DFT results

crystal	symmetry	system	theory	remark	highest phonon wavenumber at q = 0 (without LO–TO splitting) [cm^-1]	experiment
chalcopyrite silver indium disulfide	-	-	HSE06	without LO-TO splitting	331	-
Ag5 Hf1	#123	(001)-plane biaxial strain: +1%	HSE06	without LO-TO splitting	154	-
SC16 gallium monoarsenide	-	(111)-plane biaxial strain: +0.75%	bond-order (force field)	without LO-TO splitting	316	unstrained GaAs (F-43m): highest zone-centre phonon 269 cm⁻¹ (far-infrared ellipsometry)
Cd1 O2 Sr1	#62	-	r2SCAN+D4	without LO-TO splitting	548	-
stannite Cu₂ZnGeTe₄	-	-4.5% [110] uniaxial strain, lateral dimensions fixed	PBEsol	without LO-TO splitting	235	-
titanium(IV) oxide	#33	-	r2SCAN	without LO-TO splitting	1010	TiO2 (rutile, P42/mnm): highest zone-centre phonon 826 cm⁻¹ (Raman-active B2g mode)
ordered GaP₀.₆As₀.₄	#5	-	r2SCAN	without LO-TO splitting	379	-
aluminium monotelluride	#225	under uniaxial strain of -1.5% in the [001] direction	r2SCAN	without LO-TO splitting	161	-